When dolomite (CaMgC2O6) (+1% uniaxial strain along [0001]) is calculated with DFT (r2SCAN), the calculated energy gap is 5.8 eV.
When Ir6Al2B [Fm-3m] is calculated with hybrid DFT (HSE06), the calculated energy gap is 0.0 eV.
When ScWN3 [Pmc21] is calculated with hybrid DFT (HSE06), the calculated energy gap is 2.3 eV.
We ran hybrid DFT (HSE06) on β-cristobalite silicon dioxide [I-42d] (+4.5% biaxial strain in the (110) plane) and found that its calculated energy gap is 7.1 eV. In the lab, unstrained SiO2 (phase not stated) shows a band gap of 9.0 eV (300 K).
When Y2NBi [P4/nmm] (-2% biaxial strain in the (110) plane) is calculated with HSE12+SOC, the calculated energy gap is 0.0 eV.
When SnSi2 [P3m1] is calculated with hybrid DFT (HSE06), the calculated energy gap is 0.7 eV.
When SrAgIn [Imm2] is calculated with hybrid DFT (HSE06), the calculated energy gap is 0.0 eV.
We ran hybrid DFT (HSE06) on Rb2LiAlCl6 [Fm-3m] and found that its calculated energy gap is 5.5 eV.
We ran DFT-PBEsol on LuTi2Ga4 [I4/mmm] (+2.4% uniaxial strain along [001]) and found that its calculated energy gap is 0.0 eV.
When Y4Te3Se2S2 [C2] is calculated with WC, the calculated energy gap is 1.4 eV.
We ran hybrid DFT (HSE06) on HgAlAsSe [R3m] and found that its calculated energy gap is 1.1 eV.
When LaB2C2 [P4/mbm] is calculated with optB88-vdW, the calculated energy gap is 0.0 eV.
When skippenite (Bi2Se2Te) (-0.75% biaxial strain in the (0001) plane) is calculated with DD-r2SCANH, the calculated energy gap is 1.3 eV. As measured, unstrained Bi2Se2Te (alloy, R-3m) has a band gap of 0.25 eV (ARPES at 10-80 K).
When face-centered cubic palladium is calculated with BLYP, the calculated energy gap is 0.0 eV. Measurements on it find a band gap of 0 eV (a metal, no gap).
We ran GW (G0W0@r2SCAN) on YAlN2 [P3m1] (+3% uniaxial strain along [1-100], other dimensions held) and found that its calculated energy gap is 2.7 eV.
We ran DFT (r2SCAN) on AuAsO4 [C2/c] and found that its calculated energy gap is 2.4 eV.